| formula | space group | case | functional | result | experimental value |
|---|---|---|---|---|---|
| Li$_{3}$Ca | Pm$\bar{3}$m, #221 | - | PBEsol | formation energy from the elements 0.06 eV atom⁻¹ | - |
| C | Fd-3m | -2% biaxial strain in the (001) plane | PET-OMAD-S+D3(BJ) (machine-learned potential) | atomic volume 5.4 Å^3/atom | unstrained C (Fd-3m): volume 5.67 Å³/atom (283 K, diffraction) |
| InAl$_{2}$N$_{3}$ | I$\bar{4}$m2, #119 | - | PET-OMat-S (machine-learned potential) | formation energy from the elements -0.89 eV atom⁻¹ | - |
| marcasite-type osmium diphosphide | Pnnm, #58 | - | PBEsol | electron effective mass m* 0.74 m0 | - |
| ScPbS$_{2}$ | P4/mmm, #123 | - | LDA | atomic volume 20.9 Å^3/atom | - |
| TiRuAl | I4mm, #107 | - | r2SCAN | total magnetic moment per atom 0.32 μB/atom | - |
| AlBAs$_{2}$ | P$\bar{4}$m2, #115 | - | MS2 | electron effective mass m* 0.41 m0 | - |
| NaNO2 | Imm2 | - | r2SCAN | b lattice parameter 5.384 Å; c 5.496 Å; crystallographic density D$_{x}$ 2.240 g cm⁻³; ⟨d$_{NN}$⟩ 1.556 Å; distance from Na to its farthest first-shell neighbor 2.548 Å | a = 3.518, b = 5.382, c = 5.535 Å (120 K, on the paper's own axes), density 2.17 g/cm³ (orthorhombic, 273 K) |